crystal, symmetry, system, theory, remark, net spin moment [μB/atom], lab value
Ni1 Pt5 Ti1, P4/mmm, -, DFT-r2SCAN, -, 0.36, -
Fe1 Mn4, I4/m, lattice parameters set to FeNi4 values, HISS, doubtful: it relaxed to a cell whose proportions differ from the given one's by over 8%, 3.62, -
ScNbMn2, P4/mmm, -, rev-vdW-DF2, -, 0.33, -
Au1 N1 Ti3, Pm-3m, biaxially strained by +1% in the (001) plane, DFT-r2SCAN, -, 0.21, -
Co2 Fe1 Si1, Fm-3m, biaxially strained by +2.25% in the (001) plane, rSCAN, -, 1.50, "unstrained Co2 Fe1 Si1 (L2_1 Heusler, Fm-3m): saturation moment per atom 1.492 μB (5 K, SQUID magnetometry)"
Cu1 Hg3 Ti4, I4/mmm, -, DFT-PBEsol, -, 0.20, -
Gd3As2Bi, P-3m1, -, HISS, -, 3.50, -
CrTiSiC3, P3m1, -, DFT-PBEsol, -, 0.28, -
Fe3 Mn4 Ni1, P4/mmm, -, DFT-PBEsol, -, 1.67, -
hexagonal InFeO3, P63/mmc, at 12 GPa, r2SCAN+SOC, not the ground state, 0.99, -
Cu4 Fe1 Rh1, Amm2, -, DFT-HSE06, -, 0.63, -
Ba2 Ni1 O4 Sr1, C2/c, -, r2SCAN+rVV10, -, 0.25, -